First-principles data

La2SbO2 (space group I4/mmm), (101) surface
functional: r2SCAN
workfunction: 3.7 eV

triclinic Pd13Ge2(-211) surface (space group P-1, No. 2)
functional: RPBE
workfunction: 4.8 eV

tetragonal PrIr2Zn4(110) surface (space group P4_2/mnm, No. 136)
functional: r2SCAN
workfunction: 4.2 eV

Ir(110) surface
functional: r2SCAN
workfunction: 5.2 eV
experiment: work function 5.42 eV (single crystal, (110) face, recommended value from a review of measurements)

rhombohedral Zr3N2(11-23) surface (space group R-3c, No. 167)
functional: r2SCAN+rVV10
workfunction: 3.7 eV

tetragonal Y7In3O2(001) surface (space group I4/mmm, No. 139)
functional: r2SCAN+rVV10
workfunction: 3.1 eV

orthorhombic Sc5Si4(001) surface (space group Cmce, No. 64)
functional: r2SCAN
workfunction: 3.0 eV

PrNiSn2 (space group Cmcm), (001) surface, no spin
functional: r2SCAN
workfunction: 4.1 eV

cubic HoRh2(311) surface (space group Fd-3m, No. 227)
functional: r2SCAN
workfunction: 3.9 eV

orthorhombic Y2SiP(111) surface (space group Cmcm, No. 63)
functional: r2SCAN+rVV10
workfunction: 3.6 eV

Ta2Si (space group I4/mcm), (112) surface
functional: r2SCAN
workfunction: 4.1 eV

orthorhombic AgAsSe(100) surface (space group Pnma, No. 62)
functional: r2SCAN+rVV10
workfunction: 4.7 eV

cubic CaPtSi(100) surface (space group P2_13, No. 198)
functional: r2SCAN
workfunction: 3.6 eV

monoclinic Mn2Al2As(10-1) surface (space group C2/m, No. 12)
functional: r2SCAN
workfunction: 4.4 eV

SrIn3 (space group P63/mmc), (0001) surface
functional: r2SCAN
workfunction: 3.3 eV

tetragonal TlCu4Se3(001) surface (space group P4/mmm, No. 123)
functional: r2SCAN
workfunction: 3.5 eV